Calculated properties

With HSE06, we obtain for KLi2SbS4 (I-42m) a calculated Eg (direct) of 3.300 eV.
Calculations on Br₂Cl₆I₃Sb (P-1, No. 2) (at a pressure of 4.5 GPa) with r2SCAN+D3(BJ) yield a calculated Eg (direct) of 1.147 eV.
Calculations on Ba₄BiOP (I4mm, No. 107) (strained +2.25% in shear between [100] and [001]) with HSE06 yield a calculated Eg (direct) of 1.120 eV, an E_strained − E_unstrained of 0.930 meV atom⁻¹ and a shearing stress (τ) of 0.378 GPa.
Calculations on ordered In₀.₅Al₀.₅Sb (R3m, No. 160) with PBEsol+D3 yield a calculated Eg (direct) of 0.321 eV.
In experiments on GaP (P63mc), the band gap is 2.19 eV (nanostructure, film, 10 K, photoluminescence excitation). With PBEsol+D3(BJ), we obtain for wurtzite gallium phosphide (P6₃mc, No. 186) (+2.4% biaxial strain parallel to (10-10)) a calculated Eg (direct) of 1.304 eV.
Calculations on InLaSSe (Pm, No. 6) (same cell size and shape as LaAlSeS) with HSE06 yield a calculated Eg (direct) of 1.553 eV.
Measurements on PbO (P4/nmm) find a smallest direct gap of 2.84 eV (300 K, optical absorption). Calculations on PbO (lead(II) oxide) (Pnma, No. 62) with DD-r2SCANH+SOC yield a calculated Eg (direct) of 2.991 eV.
With WC, we obtain for La3LuO6 (P3m1) (+3.6% uniaxial strain along [0001], other dimensions held) a calculated Eg (direct) of 3.830 eV.
With RS-DDH, we obtain for F₄GaHg (P-1, No. 2) a calculated Eg (direct) of 4.275 eV.
With r2SCAN+rVV10, we obtain for F₆In₂Ti (C2/m, No. 12) a calculated Eg (direct) of 1.540 eV.
Calculations on MgSeTeZn (Cc, No. 9) with HSE06 yield a calculated Eg (direct) of 2.723 eV.
Calculations on AuS₂Sc (R-3m, No. 166) with SG4 yield a calculated Eg (direct) of 1.798 eV.